Computed values

formula; space group; case; functional; remark; result; experimental value
gamma-GeMg2O4; -; V_Mg⁰, 28-atom supercell, referenced to the pure elements; BLYP+D3; doubtful: it includes the strain energy of another functional's geometry; E_form 9.4 eV; -
CHf3N2; No. 182; (10-10)-oriented surface, 4.7-Å-thick slab; DFT-PBEsol; -; density of electronic states g(E) within roughly 0.2 eV on either side of the Fermi level 0.699 states/eV per atom; -
Cu4SnAs10; R3m; Pt substituting for Cu (4-fold site), 1 in 8; WC; doubtful: it includes the strain energy of another functional's geometry; substitution energy 0.1 eV; -
ordered Cd0.5Hg0.5Se0.5Te0.5; No. 160; (11-20)-oriented surface, 6.7-Å-thick slab; PBE+D3; -; VBM depth below vacuum 5.1 eV; -
ordered In0.4Ga0.2Al0.4As; No. 160; (11-20)-oriented surface, 8.3-Å-thick slab; PBE+D3(BJ); -; VBM depth below vacuum 5.1 eV; -
LaCu2Ni3; P6/mmm; -; SCAN; doubtful: it includes the strain energy of another functional's geometry; mixing enthalpy with respect to P6/mmm LaNi5 and P6/mmm LaCu5 -16.84 meV atom⁻¹; -
Sn2CGe; R3m; -; DFT-PBEsol; -; cell volume per atom 22 Å^3/atom; -
ordered AlP0.6As0.4; No. 44; (100)-oriented surface, 5.9-Å-thick slab; HSEsol; -; theoretical Eg 0.9 eV; -
ordered WS1.75Se0.25; No. 156; P_Se, on 1 of 4 sublattice sites; PET-OMAD-S+D3(BJ) (machine-learned potential); -; substitution energy 0.7 eV; -
C11b NbSi2; -; -; PW91; -; cell volume per atom 15 Å^3/atom; NbSi2 (P6222): volume 14.60 Å³/atom (diffraction)
berndtite (S2Sn); No. 164; -; r2SCAN+D3(BJ); -; "a 3.658 angstrom; cell length c 5.945 angstrom; ρ_calc 4.406 g/cm³; average nearest-neighbor distance 2.569 angstrom; average interlayer spacing 5.945 angstrom"; a = 3.649, c = 5.902 Å (CdI2 type, single crystal, X-ray diffraction), density 4.5 g/cm³ (berndtite, synthetic)
BiSbSeTe2; No. 160; sheet, 1 layer thick; PBE+D3(BJ); -; "average nearest-neighbor distance 3.005 angstrom; thickness t measured between outermost atomic centres 7.177 angstrom; a 4.210 angstrom"; -
CdO; -; (10-10) film, ~12 Å thick; HSE06@PBE; -; theoretical lowest direct band-gap energy E_dir 1.049 eV; -
ordered Cd0.25Hg0.5Zn0.25S; No. 8; (010)-oriented surface, 6.2-Å-thick slab; PBE+D4; doubtful: it includes the strain energy of another functional's geometry; surface energy 0.5 J/m2; -
SrCaTi2O6; I-42m; neutral O vacancy (site 2 of 2), 40-atom cell, from the pure elements; DFT-r2SCAN; doubtful: it includes the strain energy of another functional's geometry; E_form 5.9 eV; -
CaGe2Pd2; No. 139; -; DFT-r2SCAN; -; density of electronic states g(E) within roughly 0.4 eV on either side of the Fermi level 0.480 states/eV per atom; -
ordered Ga0.5Al0.5ScO3; No. 146; -; RPBE; -; theoretical Eg 4.9 eV; -
La2Au6SnSiAl2; C2/m; -; DFT-PBE; -; "ρ_calc 10.91 g/cm³; average nearest-neighbor distance 2.788 angstrom; a 11.10 angstrom; cell length b 9.108 angstrom; cell length c 5.857 angstrom; β angle of the conventional unit cell 121.4 °"; -
BrCa4ClF6; No. 6; -; DFT-PBEsol; -; "mean bond length at the Cl site for 10-fold coordination 3.145 angstrom; mean bond length at the Br site for 10-fold coordination 3.167 angstrom"; -
ordered Sb2Se1.5S0.5Te; No. 6; -; PBE+D3(BJ); -; "highest Gamma-point phonon wavenumber of the calculated cell 225.4 1/cm; mixing enthalpy with respect to R-3m Sb2Se2Te and R-3m Sb2S2Te 0.016 meV atom⁻¹"; -
BiS3Sb3Te3; No. 8; sheet, number of layers: 2; PBE+D3(BJ); -; cleavage energy 0.5 J/m2; -
CsLaS2; R-3m; neutral S vacancy, under +2% of biaxial strain in the (0001) plane (on the ordered crystal's own axes), 28-atom cell; B3LYP; -; "theoretical max. energy gap near EF 3.321 eV; theoretical HOMO-LUMO gap 0.608 eV; M_tot per cell 0.000 μB; max. atomic spin moment ms 0.000 μB"; -
Mg2ZrO4; I-42d; -; DFT-PBEsol; -; "stiffness matrix element C33 97.36 GPa; stiffness matrix element C44 44.86 GPa; highest Gamma-point phonon wavenumber of the calculated cell 738.4 1/cm; polycrystalline transverse sound velocity 2.763 km s⁻¹; Debye temperature ΘD from the average sound velocity 387.2 K"; -
ordered PdGe0.5Si0.5; No. 51; (100)-oriented surface, 7.3-Å-thick slab; DFT-PBEsol; -; density of electronic states g(E) within roughly 0.2 eV on either side of the Fermi level 0.364 states/eV per atom; -